Mo3SI4 (#12) by r²SCAN → enthalpy of formation -0.5 eV atom⁻¹
MgH2 (Fm-3m) by r²SCAN → enthalpy of formation -0.2 eV atom⁻¹; vs measured: MgH2 (P42/mnm): formation enthalpy = -75.3 kJ/mol (298.15 K)
manganese phosphide (MnP) (#187) by r²SCAN → enthalpy of formation -0.4 eV atom⁻¹; vs measured: MnP (Pnma): formation enthalpy = -96.3 kJ/mol (powder)
Hf2Re3Ir (#194) by GGA-PBEsol → enthalpy of formation -0.5 eV atom⁻¹
germanium diselenide (GeSe2) (#43) by r2SCAN+rVV10 → enthalpy of formation -0.3 eV atom⁻¹; vs measured: GeSe2 (phase not stated): formation enthalpy = -0.311 eV/atom (298 K)
UBr3Cl (#44) by r2SCAN+rVV10 → enthalpy of formation -1.8 eV atom⁻¹; vs measured: UBr3Cl (phase not stated): formation enthalpy = -220.1 kcal/mol (298 K, relative to gaseous Br2 or I2, inferred from tabulated entropies)
BaMn4As3 (#123) by r²SCAN → enthalpy of formation -0.7 eV atom⁻¹
Sr2MgO2Cl2 (I4/mmm) by r2SCAN+rVV10 → enthalpy of formation -3.0 eV atom⁻¹
Sr2GaOsO6 (P4/mmm) by HSE → enthalpy of formation -2.1 eV atom⁻¹
cuprous oxide (Cu2O) (#139) by HSE → enthalpy of formation -0.4 eV atom⁻¹; vs measured: Cu2O (cuprite, Pn-3m): formation enthalpy = -170 kJ/mol
SrFe2S4 (#87) by r²SCAN → enthalpy of formation -1.1 eV atom⁻¹
Cs2KP7 (#1) by r²SCAN → enthalpy of formation -0.5 eV atom⁻¹
cubic silicon diarsenide by r²SCAN → enthalpy of formation 0.0 eV atom⁻¹; vs measured: SiAs2 (Pbam): formation enthalpy = -11.1 kJ/mol (298 K, direct synthesis drop calorimetry)
CsRb2Br3 (P-3m1) by r²SCAN → enthalpy of formation -2.0 eV atom⁻¹
LiAlO2 (C2/m) by r²SCAN → enthalpy of formation -2.9 eV atom⁻¹; vs measured: LiAlO2 (P41212): formation enthalpy = -1190 kJ/mol (298 K, Kubaschewski's thermochemical tables)
EuAuSb (P63/mmc) by r²SCAN → enthalpy of formation -1.0 eV atom⁻¹
LaPd2B2C (#139) by r²SCAN → enthalpy of formation -0.6 eV atom⁻¹
bismuth triborate (BiB3O6) (#5) by r2SCAN+rVV10 → enthalpy of formation -2.3 eV atom⁻¹
dichromium carbide (Cr2C) (#58) by GGA-PBE → enthalpy of formation -0.1 eV atom⁻¹
CoVI5 (#2) by r2SCAN+U+rVV10 → enthalpy of formation -0.4 eV atom⁻¹
KNbI3 (#12) by r2SCAN+rVV10 → enthalpy of formation -0.9 eV atom⁻¹
PbMnF6 (R-3m) by r²SCAN → enthalpy of formation -2.7 eV atom⁻¹
Zr2VW3 (#166) by GGA-PBE → enthalpy of formation -0.1 eV atom⁻¹
Bi2MgSe4 (R-3m) by r2SCAN+rVV10 → enthalpy of formation -0.7 eV atom⁻¹